Calculated properties

Cr3Si-type RhNb<sub>3</sub> was studied in WC, where its volume equals 17 A^3/atom. In experiments on RhNb3 (Pm-3n), the volume is 16.73 Å³/atom (diffraction).
Within r²SCAN, GaAgFr<sub>2</sub>F<sub>6</sub> (Fm-3m, no. 225) (biaxially strained by +0.75% in the (111) plane) is found to have a lowest zone-center optical phonon frequency (negative if imaginary) of 60.46 1/cm.
Al<sub>3</sub>AgTi<sub>2</sub> (Cmmm, no. 65) (biaxially strained by -0.75% in the (010) plane) was studied in r²SCAN, where its cell parameter a equals 3.924 Å, its b-axis lattice constant equals 12.48 Å, its lattice constant c equals 3.892 Å, its density equals 4.957 g cm⁻³, its mean distance to the closest neighbouring atom equals 2.764 Å and its shortest Ag–X distance (X in the first shell) equals 2.763 Å.
Sn<sub>4</sub>Cs<sub>4</sub>Br<sub>5</sub>Cl<sub>7</sub> (Pm, no. 6) was studied in GGA-PBEsol, where its volume equals 33 A^3/atom.
Pt<sub>3</sub>Nb (I4/mmm, no. 139) was studied in GGA-PBEsol, where its DOS near E<sub>F</sub> (about ±0.2 eV) equals 0.512 states/eV per atom, its average electron speed at the Fermi level equals 4.697 10⁵ m/s, its Voigt–Reuss–Hill shear modulus equals 122.2 GPa, its E<sub>Hill</sub> equals 320.7 GPa, its single-crystal elastic constant C11 equals 393.7 GPa and its single-crystal elastic constant C12 equals 230.6 GPa.
CdTi<sub>2</sub> (Fmmm, no. 69) was studied in optPBE-vdW, where its volume equals 19 A^3/atom. In the lab, CdTi2 (I4/mmm) shows a volume of 18.36 Å³/atom (diffraction).
Within r²SCAN, Sn<sub>3</sub>SiO<sub>8</sub> (C2/m, no. 12) is found to have a lowest zone-center optical phonon frequency (negative if imaginary) of 123.6 1/cm, an average lattice thermal conductivity at 300 K of 21.32 W/mK and a Tr(κ<sub>L</sub>)/3 at 300 K with zero isotopic mass variance of 22.02 W/mK.
Within GGA-PBEsol, Sn<sub>8</sub>Eu<sub>3</sub>Ca (P-3m1, no. 164) is found to have a DOS near E<sub>F</sub> (about ±0.4 eV) of 1.217 states/eV per atom, a degree of spin polarisation around E<sub>F</sub> of 86.50 %, a maximum phonon frequency at Γ (simulation cell) of 170.6 1/cm, a highest spin moment of any atom of 6.870 μ_B and an energy relative to the composition-weighted average of CaSn<sub>2</sub> and EuSn<sub>2</sub> in their P-3m1 forms of 2.770 meV/atom.
MgIrP (P-6m2) was studied in SevenNet-l3i5 (machine-learned potential), where its formation energy equals -0.4 eV per atom.
Within LDA, SnHfO<sub>4</sub> (I4<sub>1</sub>/amd, no. 141) is found to have a volume of 13 A^3/atom.
Within r²SCAN, CoAgP (P4/nmm, no. 129) is found to have a net spin moment of 0.2 Bohr magnetons per atom.
GaBP2 (P-4m2) (+1.6% uniaxial strain along [100], other dimensions held) was studied in GGA-PBEsol, where its strain energy equals 2.626 meV/atom and its uniaxial stress (+ tensile, − compressive) equals 3.594 GPa.
Within SevenNet-0 (machine-learned potential), PbO<sub>2</sub> (lead dioxide) (C2/m, no. 12) (P = 3 GPa) is found to have a volume of 14 A^3/atom. When PbO2 (P42/mnm) at ambient pressure is measured, the volume is 13.87 Å³/atom (diffraction).
AuPd<sub>4</sub>Cr (Pmmm, no. 47) was studied in PET-OMat-S (machine-learned potential), where its volume equals 16 A^3/atom.
R-niobium pentoxide (uniaxial [010] strain of +1%) was studied in GGA-PBEsol, where its volume equals 14 A^3/atom. As measured, unstrained Nb2O5 (C2/m) has a volume of 14.64 Å³/atom (diffraction).
Within GGA-PBEsol, rock-salt cesium fluoride (biaxially strained by +0.75% in the (001) plane) is found to have a lowest zone-center optical phonon frequency (negative if imaginary) of 105.7 1/cm.
Within TASK, TiP<sub>2</sub>O<sub>6</sub>F<sub>2</sub> (P-3m1, no. 164) (remark: doubtful) is found to have a harmonic mean of the directional hole effective masses of 1.973 mₑ.
PbGaIO<sub>6</sub> (P312, no. 149) was studied in GW (G0W0@HSE06), where its calculated E<sub>g</sub> equals 4.5 eV.
Co<sub>2</sub>Nb (Immm, no. 71) was studied in GGA-PBEsol, where its cell parameter a equals 2.683 Å, its b-axis lattice constant equals 3.507 Å, its lattice constant c equals 7.985 Å, its density equals 9.318 g cm⁻³ and its mean distance to the closest neighbouring atom equals 2.509 Å.
Within PET-MAD-S 1.6 (machine-learned potential), InHgCsBr<sub>6</sub> (P312, no. 149) is found to have a Voigt–Reuss–Hill shear modulus of 5.43 GPa, an E<sub>Hill</sub> of 14.78 GPa, a single-crystal elastic constant C11 of 27.42 GPa, a single-crystal elastic constant C12 of 16.57 GPa, a single-crystal elastic constant C13 of 12.59 GPa and a single-crystal elastic constant C33 of 21.87 GPa.
Within HSE, AlGaN<sub>2</sub> (P4/nmm, no. 129) (P = 5 GPa) is found to have a calculated direct gap E<sub>g</sub>,dir of 3.842 eV.
Within GGA-PBEsol, Sr<sub>2</sub>SnO<sub>4</sub> (strontium orthostannate) (P2<sub>1</sub>/m, no. 11) (P = 4 GPa) is found to have a volume of 16 A^3/atom.
Within HSE, Cu<sub>3</sub>V (Pm-3m, no. 221) is found to have a net spin moment of 1.0 Bohr magnetons per atom.
RuV<sub>3</sub> (Pm-3n, no. 223) (lattice fixed to that of V<sub>3</sub>Co) was studied in WC (remark: doubtful: the average over energy may be far from the value at the Fermi level itself, and can even change the other way), where its DOS near E<sub>F</sub> (about ±0.2 eV) equals 0.779 states/eV per atom.
Within GGA-PBEsol, IrLa<sub>2</sub>Ca<sub>2</sub> (P4/mmm, no. 123) is found to have a DOS near E<sub>F</sub> (about ±0.2 eV) of 0.814 states/eV per atom, a Voigt–Reuss–Hill shear modulus of 20.43 GPa, an E<sub>Hill</sub> of 52.98 GPa, a single-crystal elastic constant C11 of 98.06 GPa, a single-crystal elastic constant C12 of 29.54 GPa and a single-crystal elastic constant C13 of 19.94 GPa.
Within HSE, CaAg<sub>4</sub>As<sub>2</sub> (R-3m, no. 166) is found to have a formation energy of -0.4 eV per atom.
Within GGA-PBEsol, KCaAs (P4/nmm) is found to have a m<sub>e</sub>* of 0.24 mₑ.
AgRhSr<sub>2</sub> (P4/mmm, no. 123) was studied in HISS, where its lowest zone-center optical phonon frequency (negative if imaginary) equals 68.36 1/cm.
SnAl<sub>5</sub> (Cmmm, no. 65) was studied in PET-MAD-S 1.6 (machine-learned potential), where its Voigt–Reuss–Hill shear modulus equals 18.19 GPa, its E<sub>Hill</sub> equals 50.68 GPa, its ν<sub>VRH</sub> equals 0.393, its longitudinal wave velocity of the polycrystalline aggregate equals 5.102 km s⁻¹, its shear sound speed (polycrystalline) equals 2.143 km s⁻¹ and its θ<sub>D</sub> from elastic constants equals 276.8 K.
Within HSE, ZrHfSi (P4/nmm, no. 129) is found to have a single-crystal elastic constant C33 of 307.1 GPa, a single-crystal elastic constant C44 of 83.45 GPa and a ν<sub>VRH</sub> of 0.286.
Within HISS, Al<sub>2</sub>In<sub>2</sub>PAs<sub>3</sub> (R3m, no. 160) (lattice fixed to that of In<sub>2</sub>Al<sub>2</sub>PSb<sub>3</sub>) is found to have a calculated direct gap E<sub>g</sub>,dir of 0.535 eV.
pyroxene-type GaBiO<sub>3</sub> (uniaxial [001] strain of +1.2%) was studied in GGA-PBEsol, where its volume equals 14 A^3/atom.